First-principles data

In experiments on ZrRh3 (Pm-3m), a = 3.887 Å (Cu3Au-type, rhodium-rich end of homogeneity range).
Task: estimate the PBE0 result for L12 ZrRh3 in Pm-3m.
Answer: lattice constant a 3.911 Å

Measurements on YNi (Pnma) find a = 7.156, b = 4.124, c = 5.515 Å (diffraction, on the paper's own axes).
Q: What does MS2 give for FeB-type YNi in Pnma?
A: The lattice constant a is 7.159 Å, the lattice constant b is 4.057 Å and the lattice constant c is 5.464 Å.

When Ta5Si3 (I4/mcm) is measured, a = 6.503, c = 11.849 Å (tetragonal, second form).
Q: What does DFT-r2SCAN give for alpha-Ta5Si3 in I4/mcm?
A: The lattice constant a is 6.528 Å and the lattice constant c is 11.855 Å.

Q: What does r2SCAN0 give for CsSbSe2 in P21/c?
A: The lattice constant a is 7.924 Å, the lattice constant b is 10.324 Å, the lattice constant c is 7.354 Å and the cell angle β is 100.85 degrees.

Experiment gives Ni2MnGa (Fm-3m) a = 5.822 Å (L2_1, single crystal).
Q: What does B3LYP give for cubic Heusler Ni2MnGa?
A: The lattice constant a is 5.908 Å.

Experimentally, BaZn2As2 (Pnma) has a = 10.01, b = 4.246, c = 10.91 Å (diffraction, on the paper's own axes).
Q: What does vdW-DF3-opt2 give for alpha-BaZn2As2?
A: The lattice constant a is 9.967 Å, the lattice constant b is 4.247 Å and the lattice constant c is 10.875 Å.

When Ti2O3 (R-3c) is measured, a = 5.148, c = 13.63 Å (corundum type).
Task: estimate the DFT-PBE result for corundum-type Ti2O3.
Answer: lattice constant a 5.101 Å and lattice constant c 13.999 Å

Experiment gives TiOBr (Pmmn) a = 3.485 Å (short in-plane axis, on the paper's own axes).
Task: estimate the BLYP result for TiOBr in Pmmn (remark: it relaxed far from the starting structure).
Answer: lattice constant a 3.565 Å, lattice constant b 3.864 Å and lattice constant c 14.853 Å